Simulation summary

compound  symmetry  case  method  remark  result  lab value
Nb3B4  Immm  +3.6% uniaxial strain along [100]  PET-OMat-S (machine-learned potential)  -  energy relative to the unstrained cell 18.68 meV/atom; uniaxial stress, positive in tension 14.98 GPa  -
strontium copper oxide (Sr2Cu3O5)  Immm  -  PBEsol  -  lattice constant a 3.410 Å; lattice constant b 3.914 Å; lattice constant c 18.35 Å; density 6.045 g/cm³; mean distance to the nearest neighbour 2.071 Å  -
InAl2GaP3Sb  Ima2  -  PBEsol  -  hole mass (harmonic mean over directions) 0.215 m_e; energy relative to the Pm order -5.217 meV/atom  -
MgSc2Rh intermetallic  P4/mmm  -  PBEsol  doubtful  density of states within about 0.2 eV of the Fermi level 0.827 states/eV per atom; mean Fermi velocity 2.713 10⁵ m/s  -
Pb4PBiS  I4mm  pressurized to 1 GPa  PBEsol  doubtful  density of states within about 0.2 eV of the Fermi level 0.249 states/eV per atom  -
FeCoMnNi  P2/m  on the lattice of FeCoPtNi  r²SCAN  -  density of states within about 0.2 eV of the Fermi level 0.798 states/eV per atom; mean Fermi velocity 3.049 10⁵ m/s; spin polarisation near the Fermi level -62.84 %; largest spin moment on one atom 3.594 μB  -
GeSb  Pmna  -  N12  -  calculated band gap 0.00 eV  -
niobium oxide (NbO2)  C2/m  -  SevenNet-l3i5 (machine-learned potential)  -  volume 14.0 Å³ per atom  NbO2 (I41/a): volume = 11.72 Å³/atom (diffraction)